Calculated properties

Calculations on AgHg [P-3m1] with r²SCAN yield a volume of 20.8 Å³/atom.
Calculations on KBiCo2O6 [P312] with r²SCAN yield a volume of 14.9 Å³/atom.
With PBE, we obtain for Ru₂Sc₄KTe [Cmcm, #63] a volume of 24.0 Å³/atom.
With r²SCAN, we obtain for Al₂Be₃Cu [R-3m, #166] a volume of 10.8 Å³/atom.
With PBE, we obtain for CsNi3Sn5 [P6/mmm] a volume of 27.0 Å³/atom.
With r2SCAN+rVV10, we obtain for thorium(IV) sulfide [Fm-3m, #225] a volume of 24.6 Å³/atom. Experiment gives ThS2 (Pnma) a volume of 22.25 Å³/atom (diffraction).
Calculations on ordered Ga₀.₅Al₁.₅O₃ [Pna2₁, #33] with r²SCAN yield a volume of 9.2 Å³/atom.
With PBE, we obtain for CaNi2As2 [I4/mmm] a volume of 16.8 Å³/atom.